Computed values

Formula; Space group; System; Method; Remark; Result; expt.
Mo2Au; Fmmm; -; PBEsol; -; volume 15.8 Å³ per atom; -
GaMoO4F; P4/nmm, #129; -; SOGGA; -; hole mass (harmonic mean over directions) 2.340 m_e; -
C2HgN2Te2; P21/c, #14; -; LDA; -; electron effective mass 1.01 electron masses; -
CaAuSi; P-6m2, #187; -; HSE06; -; calculated band gap 0.00 eV; -
TaW5; Cmmm, #65; -; SevenNet-l3i5 (machine-learned potential); without LO-TO splitting; highest zone-center phonon 193 cm⁻¹; -
NaTlCdS2; C2/m, #12; -; PBEsol; -; formation energy -0.67 eV per atom; -
NaRhF6; R-3, #148; -; HSE06; -; largest spin moment on one atom 1.364 μB; -
Ta3MoN4; P-6m2, #187; -; SOGGA11; -; density of states within about 0.2 eV of the Fermi level 0.376 states/eV per atom; -
MgZnS2; R3m, #160; (0001) plane strained biaxially by -4.5%; PBEsol on HSE06 bands + SOC; doubtful; "electron mobility at 300 K (mean over directions) 326.1 cm²/(V s); electron mobility at 300 K (in the strained plane, on average) 299.1 cm²/(V s); electron mobility at 300 K (normal to the strained plane) 380.3 cm²/(V s); hole mobility at 300 K (mean over directions) 26.90 cm²/(V s); hole mobility at 300 K (in the strained plane, on average) 36.48 cm²/(V s); hole mobility at 300 K (normal to the strained plane) 7.758 cm²/(V s)"; -
GaSF; R3m, #160; at a pressure of 6 GPa; DD-RSH-CAM; -; calculated smallest direct gap 5.934 eV; -
calcium pyrotantalate; P-1, #2; -; r2SCAN+rVV10; -; volume 14.6 Å³ per atom; Ca2Ta2O7 (Fd-3m): volume = 12.67 Å³/atom (diffraction)
Co3Si; P63/mmc, #194; (10-10) plane strained biaxially by +1%; r²SCAN; -; volume 10.3 Å³ per atom; -
NbCo2Cu; Fm-3m, #225; -; SevenNet-0 (machine-learned potential); without LO-TO splitting; highest zone-center phonon 183 cm⁻¹; -
Ga2B2AsPSb2; C2, #5; -; PBEsol; -; "longitudinal speed of sound in a polycrystal 5.530 km/s; transverse speed of sound in a polycrystal 3.313 km/s; elastic Debye temperature 406.8 K"; -
vanadium diphosphide; C2/m, #12; under uniaxial strain of +1.6% in the [001] direction; r²SCAN; without LO-TO splitting; highest zone-center phonon 439 cm⁻¹; -
Rh2O3(II)-type gallium oxide; -; under uniaxial strain of +2% in the [001] direction; TASK; -; calculated band gap 4.18 eV; unstrained Ga2O3 (C2/m): band gap = 4.85 eV (300 K)